Simulation summary

Calculations on ordered KTe$_{0.5}$Se$_{0.5}$ (space group Pnma) with an independent-particle absorption spectrum (r²SCAN, shifted to HSE06's gap) yield a theoretical absorption onset offset E$_{onset}$ − E$_{g}$ of 0.70 eV, a birefringence at 589 nm of 1.296 and a n(589 nm) of 2.72.

Calculations on Cr$_{5}$Ho$_{13}$O$_{42}$Sb$_{6}$ (space group C2/m) with r²SCAN+U yield a V/N of 12.1 Å³/atom.

With r²SCAN, we obtain for HP-Bi$_{2}$O$_{3}$ (space group P31c) a total magnetic moment per atom of 0.00 μB per atom.

Calculations on LiCr(TeO3)2 (space group P3) with r²SCAN+U yield a V/N of 13.6 Å³/atom.

With r²SCAN+rVV10, we obtain for the (021) face of uzonite (As$_{4}$S$_{5}$) an E$_{surf}$ of 0.20 J/m².

Calculations on the (111) surface of LiCd3 (space group Pm-3m) with r²SCAN yield an E$_{surf}$ of 0.52 J/m².

Calculations on GaO$_{4}$RhZn (space group Imma) with r²SCAN yield a volumetric mass density of 6.71 g/cm³, an energy relative to competing phases of -14 meV per atom and an E$_{coh}$ of 4.61 eV/atom.

With r²SCAN+rVV10, we obtain for Br$_{2}$Cl$_{6}$GeNa$_{4}$Sn (space group P1) a modulus of rigidity (G) of 7 GPa and a Young's modulus of 19 GPa.

With r²SCAN, we obtain for I$_{6}$Sb$_{2}$Sc$_{6}$Te (space group P$\bar{3}$m1) a total magnetic moment per atom of 0.00 μB per atom.

Calculations on Al$_{2}$CrV (space group Fm$\bar{3}$m) with r²SCAN, at 300 K with vibrations yield a V(300 K) from r2SCAN with phonon contributions of 14.82 Å³/atom.

With r²SCAN with the gap of HSE06, with independent particles, we obtain for InTi2O5 (space group C2/m) (gap: HSE06, wavelength: 250, period: 100, width: 30, height: 150) a film n at 250 nm of 2.79 and a 250 nm k value of the film of 1.22.

Calculations on L12 FePd3 (space group Pm-3m) with r²SCAN yield a bulk modulus B of 187 GPa. Experimentally, it has a bulk modulus of 188 GPa (atomically ordered cubic (Cu3Au type), single crystal, high-pressure single-crystal neutron diffraction).

With r²SCAN, we obtain for chalcopyrite-type AgFeS$_{2}$ a V/N of 20.8 Å³/atom. In experiments on it, the volume is 20.62 Å³/atom (diffraction).

Calculations on X2-O$_{5}$Sc$_{2}$Si (space group C2/c) with HSE yield a κ$_{ph}$ at 300 K along the most thermally conductive direction, from the BTE at the HSE06 level of 3.49 W m⁻¹ K⁻¹.

With HSEsol, we obtain for ordered Cd$_{0.5}$Zn$_{0.5}$S$_{2}$ (space group P2$_{1}$/c) a total magnetic moment per atom of 0.00 μB per atom.

Calculations on BaLaNb2O3N3 (space group R3) with MPB, on r²SCAN with the gap of HSE06 yield a smallest centre-to-centre separation of a waveguide pair at λ = 633 nm of 391 nm.

With r²SCAN+rVV10, we obtain for CuIr$_{2}$LiSn$_{2}$Zr$_{2}$ (space group R3m) a V/N of 16.7 Å³/atom.

With r²SCAN+U, we obtain for Cu$_{3}$LiO$_{6}$Ti$_{2}$ (space group C2/m) a theoretical VBM–CBM gap of 2.01 eV.

With r²SCAN+U, we obtain for Zn3Mn5O8 (space group R-3m) a volumetric mass density of 5.92 g/cm³ and an energy relative to competing phases of 52 meV per atom.

Calculations on BaLa$_{2}$O$_{4}$ (101) (space group Pnma) with r²SCAN yield an E$_{surf}$ of 0.88 J/m².

Calculations on Nb$_{3}$O$_{5}$W (space group Amm2) with r²SCAN yield a total magnetic moment per atom of 0.00 μB per atom.

Calculations on AlInSi$_{4}$Y$_{4}$ (110) (space group P4/m) with r²SCAN yield an E$_{surf}$ of 1.11 J/m².

Calculations on Ru$_{8}$Te$_{19}$Zn$_{3}$ (space group Pmn2$_{1}$) with r²SCAN yield a volumetric mass density of 7.93 g/cm³, an energy relative to competing phases of 39 meV per atom and an E$_{coh}$ of 3.66 eV/atom.

Calculations on BeMgTe$_{2}$ (space group I$\bar{4}$2d) with r²SCAN yield a volumetric mass density of 4.32 g/cm³ and an E$_{coh}$ of 3.24 eV/atom.

With r²SCAN+D4, we obtain for AsGeSi (space group R$\bar{3}$m) a volumetric mass density of 4.25 g/cm³.

With r²SCAN, we obtain for Hf$_{3}$Ni$_{2}$Ta (space group Fd$\bar{3}$m) a V/N of 17.3 Å³/atom.

Calculations on Bi$_{6}$IrO$_{12}$ (space group R$\bar{3}$) (temperature: 300) with Boltzmann equation in r²SCAN yield an average frequency-normalised phonon linewidth at 300 K (Boltzmann transport, r2SCAN) of 4.05 % and a wave-like tunneling fraction of the lattice thermal conductivity at 300 K from the Boltzmann transport equation with r2SCAN of 20.50 %.

Calculations on CdGa$_{12}$K$_{4}$P$_{4}$Sb$_{6}$ (space group I$\bar{4}$3m) with HSE yield a theoretical VBM–CBM gap of 1.09 eV.

Calculations on CuSc$_{2}$Zn (100) (space group Fm$\bar{3}$m) with r²SCAN+rVV10 yield an E$_{surf}$ of 1.87 J/m².

With Boltzmann equation in r²SCAN, we obtain for ZnGeN2 (space group I-42d) (temperature: 300) a r2SCAN direction-averaged lattice thermal conductivity κ$_{L}$ at 300 K of 64.2 W m⁻¹ K⁻¹, a lattice thermal conductivity along the least conductive direction at 300 K (BTE, r2SCAN) of 61.64 W m⁻¹ K⁻¹, a ratio of κ$_{L}$ in the most conductive direction to that in the least conductive at 300 K (Boltzmann transport, r²SCAN) of 1.12, an average frequency-normalised phonon linewidth at 300 K (Boltzmann transport, r2SCAN) of 0.65 % and a wave-like tunneling fraction of the lattice thermal conductivity at 300 K from the Boltzmann transport equation with r2SCAN of 0.51 %.

With GGA-PBEsol, we obtain for HfNb$_{3}$TcTi (space group P4mm) a total magnetic moment per atom of 0.00 μB per atom.

With r²SCAN, we obtain for HfIn$_{6}$S$_{8}$ (space group Fm$\bar{3}$m) a heat of formation of -0.78 eV/atom.